Simulation summary

Calculations on Heusler TiCu2Al with HSE yield a mean atomic volume of 14 Å³ per atom. As measured, it has a volume of 13.66 Å³/atom (diffraction).

With r²SCAN, we obtain for strontium indium aluminum telluride (SrInAlTe4) (P4/nbm, tetragonal) a mean atomic volume of 36 Å³ per atom.

With rev-vdW-DF2, we obtain for yttrium hafnium indium nitride (Y2HfInN) (P4/mmm, tetragonal) a mean atomic volume of 20 Å³ per atom.

With HSE12, we obtain for Ge4Si3C (Pm) a mean atomic volume of 19 Å³ per atom.